Simulation summary

With GGA-PBEsol, we obtain for the (11-20) face of WZ AlAs (thickness t = 8.1 Å) an electron affinity of 3.85 eV. When AlAs (zincblende, F-43m) is measured, the electron affinity is 3.5 eV (298 K).

Calculations on the (111) surface of Mg3Sn (Pm-3m) (7.7 Å film) with revPBE+D3(BJ) (remark: doubtful) yield a DOS within ~0.2 eV of EF of 0.387 states/eV per atom.

Calculations on the (10-10) surface of TiPdGe (P-62m) (3.8 Å film) with vdW-DF-cx yield a workfunction of 4.50 eV.

With PET-OMat-S (machine-learned potential), we obtain for Tl2SeS (Ima2) a highest Γ-point phonon frequency of the simulation cell of 252.2 cm⁻¹ and a ΔH_mix relative to TlSe (I4/mcm) and TlS (I4/mcm) of 3.883 meV atom⁻¹.

With rev-vdW-DF2, we obtain for a freestanding sheet of 2H-MoTe2 (2 layers thick) an electron affinity of 4.09 eV. In experiments on MoTe2 (P63/mmc), the electron affinity is 4.14 eV (film, 5.6 nm, UPS valence edge combined with the Tauc gap).

With PBE+D3(BJ), we obtain for the (110) face of ZnTe (thickness t = 6.6 Å) an electron affinity of 3.56 eV. When ZnTe (cubic, F-43m) is measured, the electron affinity is 3.5 eV.

Calculations on the (110) surface of MgCdO2 (P4/mmm) (11.5 Å film) with PW91 yield an ionisation energy of 4.26 eV.

With GGA-PBE, we obtain for InAs (No. 119) (-1% biaxial strain in the (001) plane) a unit cell dimension a of 4.322 Å and a lattice constant c of 6.272 Å.

Calculations on ordered Hf0.5Zr0.5SSe (No. 12) with HSE06@PBE (remark: doubtful: the step to a band edge, which was taken from another method's bands, may not hold here) yield a calculated band gap of 1.04 eV.

With GGA-PBE, we obtain for a neutral vacancy on the oxygen sublattice (next to 1 Ta and 1 Ti) in Ba3TaTi2O9 (No. 164) (30-atom supercell, elemental reference states) a defect formation enthalpy ΔHf of 6.06 eV.

With GGA-PBE, we obtain for ordered Sc0.75Al0.25N (No. 215) an average electron effective mass of 0.46 m0.

With GGA-PBEsol, we obtain for Sc3In2Ga3BAl3N12 (No. 143) an atomic volume of 11.8 Å³ per atom.

Calculations on the (001) face of GeSi2 (No. 15) (film thickness: 16.2 Å, termination: H) with GGA-PBE yield an electron affinity of 3.79 eV.

Calculations on Hf3ZrCN3 (No. 38) with r²SCAN yield a DOS within ~0.4 eV of EF of 0.258 states/eV per atom and a ΔH_mix relative to Hf4CN3 (Cmmm) and Zr4CN3 (Cmmm) of -6.772 meV atom⁻¹.

Calculations on MgZn (Pmma) with PET-OMAD-S (machine-learned potential) yield an atomic volume of 17.2 Å³ per atom.

Calculations on Ge2TiSiN4O2 (No. 1) with GGA-PBEsol yield a unit cell dimension a of 5.150 Å, a unit-cell parameter b of 5.532 Å and a lattice constant c of 5.533 Å.

Calculations on a sheet of ScSbSe2S with HSE (remark: doubtful) yield an electron affinity of 3.51 eV.

With r2SCAN+SOC, we obtain for a neutral vacancy on the hafnium sublattice (site 1 of 2) in ordered Hf0.6Ti0.4N (No. 166) (calculated in a cell of 40 atoms) a DOS within ~0.4 eV of EF of 0.336 states/eV per atom.

With GGA-PBE, we obtain for a freestanding sheet of WSSe (remark: doubtful) an electron affinity of 3.43 eV.

With GGA-PBEsol, we obtain for the (010) face of FeAsCl (No. 31) (thickness t = 5.7 Å) (remark: doubtful) an avg. NN distance rNN of 2.178 Å, a vertical distance between the film's topmost and bottommost nuclei of 4.759 Å and a minimum atomic pair distance r_min of 2.170 Å.

Calculations on Sr2ZrSnO6 (Fm-3m) with AM05 yield a calculated band gap of 4.24 eV.

Calculations on the (110) surface of zinc-blende HgSe (F-43m) (20.0 Å film) with GGA-PBEsol yield a workfunction of 5.33 eV.

With PET-MAD-S 1.6 (machine-learned potential), we obtain for germanium incorporated on the antimony sublattice in Al3PAsSb (No. 8) (1 of 6 replaced) a ΔE_sub of 0.90 eV.

Calculations on sulfur incorporated on the tellurium sublattice in ZrPtSe3Te (No. 156) (1 of 4 replaced) with r2SCAN+D3(BJ) yield a unit cell dimension a of 3.782 Å, a lattice constant c of 11.77 Å, a ⟨dNN⟩ (dopant site, 3-fold coordination) of 2.403 Å and a relative variation of the volume per atom of -1.841 %.